Simulation summary

formula	space group	case	functional	remark	result	lab value
CdI2-type platinum diselenide	-	-	vdW-DF-cx	-	C13 41.24 GPa; C33 42.93 GPa; C44 33.84 GPa; polycrystalline Poisson's ratio ν (Hill average) 0.265	PtSe2 (layered, P-3m1): C33 31.8 GPa (film, low-frequency Raman and coherent phonon spectroscopy)
Ruddlesden–Popper Zr2Ba3O7	-	-	GGA-PBEsol	-	theoretical Eg^dir 3.228 eV	-
zircon-type yttrium phosphate	-	-	HSE06@PBE	-	theoretical bandgap 8.0 eV	optical gap 8.55 eV (powder, 7 K, exciton peak in VUV luminescence excitation spectrum)
tetragonal ZrNbPb2O6	#123	-	MACE-MPA-0 (machine-learned potential)	-	V/N 14 A^3/atom	-
monoclinic Sn2TiSe6	#12	uniaxially strained by -1.5% along [010]	r2SCAN+rVV10	-	V/N 25 A^3/atom	-
hexagonal PbSiC2	#186	-	GGA-PBE	-	V/N 14 A^3/atom	-
monoclinic Co2FeMn	#10	uniaxially strained by +2% along [100]	GGA-PBE	-	Fermi velocity averaged over the Fermi surface 2.733 10⁵ m/s; spin polarization around the Fermi energy -7.71 %; maximum atom-resolved spin moment 2.696 Bohr magnetons; strain energy per atom 3.411 meV per atom; uniaxial normal stress (compression negative) 4.658 GPa	-
Zr2SSe3	-	sheet	GGA-PBE	-	CBM depth below vacuum 5.2 eV	-
hexagonal lanthanum oxide	#164	-	r²SCAN	-	C33 133.8 GPa; C44 63.79 GPa	-
hexagonal Pt6NbSi6	#191	at 10 GPa	CHGNet 0.3.0 (machine-learned potential)	-	V/N 15 A^3/atom	-
WC-type MoN	P-6m2	-	MACE-MPA-0 (machine-learned potential)	without LO-TO splitting	highest phonon wavenumber at q = 0 (without LO–TO splitting) 520 cm^-1	-
1T-niobium diselenide	#164	-	optB88-vdW	without LO-TO splitting	highest phonon wavenumber at q = 0 (without LO–TO splitting) 298 cm^-1	-
orthorhombic titanium monosilicide (TiSi)	#65	biaxial ε∥ = +1%, (001) plane	SCAN	-	D(E) averaged from about 0.2 eV below to about 0.2 eV above EF 0.560 states/eV per atom; strain energy per atom 1.423 meV per atom; average in-plane stress (tensile positive) 1.585 GPa	-
Co4NiSi10	I4/mmm	-3% biaxial strain in the (110) plane	PET-OMat-S (machine-learned potential)	-	strain energy per atom 15.18 meV per atom; average in-plane stress (tensile positive) -5.635 GPa	-
FeTaO2Se2	P2/m	-1.5% uniaxial strain along [001]	AM05	-	magnetic moment 0.0 μB per atom	-
rock-salt tin telluride	#225	-	GGA-PBEsol	-	V/N 31 A^3/atom	volume 31.11 Å³/atom (diffraction)
orthorhombic AlIn2PAs2	#44	-	TASK	-	hole effective mass mh* harmonically averaged over directions 0.235 m₀	-
monoclinic SiGeAs2O	#4	-	GGA-PBEsol	-	electron band mass 0.31 m₀	-
monoclinic ordered Cd0.25Mg0.75O	#6	-	CHGNet 0.3.0 (machine-learned potential)	-	incompressibility 100 GPa	-
orthorhombic Zn2CdMgS4	#38	-	GGA-PBEsol	-	D_calc 3.650 g/cm³; average nearest-neighbour interatomic distance 2.361 Å; a-axis length 3.936 Å; b-axis lattice constant 9.358 Å; lattice parameter c 9.776 Å; mean distance between the sulfur site and the 4 closest atoms 2.410 Å	-
tetragonal PdCoFe2	#123	biaxial ε∥ = -1.2%, (001) plane	GGA-PBE	-	V/N 13 A^3/atom	-
monoclinic tungsten diarsenide (WAs2)	#12	biaxial ε∥ = -2.4%, (010) plane	PET-OMat-S (machine-learned potential)	-	V/N 17 A^3/atom	-
cubic titanium (Ti)	#225	biaxial ε∥ = +1.5%, (110) plane	LAK	-	D(E) averaged from about 0.2 eV below to about 0.2 eV above EF 1.437 states/eV per atom; Fermi velocity averaged over the Fermi surface 3.480 10⁵ m/s	-
tetragonal Al3As2Sb	#119	-	GGA-PBE	-	hole effective mass mh* harmonically averaged over directions 0.214 m₀	-